First-principles data

Task: estimate the PBE result for cubic perovskite lithium tantalate.
Answer: cell volume per atom 12.4 Å³ per atom
As measured, LiTaO3 (R3c) has a volume of 10.56 Å³/atom (diffraction).

Q: What does PBEsol give for Cd3Hg3S4Se2 (space group Cm) (+1.6% uniaxial strain parallel to [100])?
A: The cell volume per atom is 26.3 Å³ per atom.

Q: What does PBE+U give for Cs4SrCo3F12 (space group P1)?
A: The cell volume per atom is 18.8 Å³ per atom.

Q: What does PBEsol give for La4B2N5 (space group C2/m) (+0.8% uniaxial strain along [100])?
A: The cell volume per atom is 14.6 Å³ per atom.

Q: What does PBEsol give for Cs2BrCl (space group P4/mmm)?
A: The cell volume per atom is 36.0 Å³ per atom.

Task: estimate the PBEsol result for YLuAl2O6 (space group P-3m1) (-2% biaxial strain in the (10-10) plane).
Answer: cell volume per atom 11.3 Å³ per atom

Q: What does GFN1-xTB (tight binding) give for SnSi5C6 (space group C2) (at 20 gigapascals)?
A: The cell volume per atom is 10.6 Å³ per atom.

Q: What does LDA give for BiNiO3 (space group R3c) (no spin)?
A: The cell volume per atom is 10.7 Å³ per atom.

Q: What does rigid-ion Morse (force field) give for MgZn5O6 (space group R3) (ε_biax = +1% in the (0001) plane)?
A: The cell volume per atom is 11.8 Å³ per atom.

Task: estimate the LAK result for Sn2Ge3Si3 (space group P3m1).
Answer: cell volume per atom 25.6 Å³ per atom

Task: estimate the MACE-MPA-0 (machine-learned potential) result for Y5Si3C (space group P63/mcm) (+1.2% uniaxial strain parallel to [1-100]).
Answer: cell volume per atom 22.1 Å³ per atom

Q: What does r2SCAN give for AuAg9In2 (space group Cmmm) (+1.6% uniaxial strain parallel to [100])?
A: The cell volume per atom is 18.1 Å³ per atom.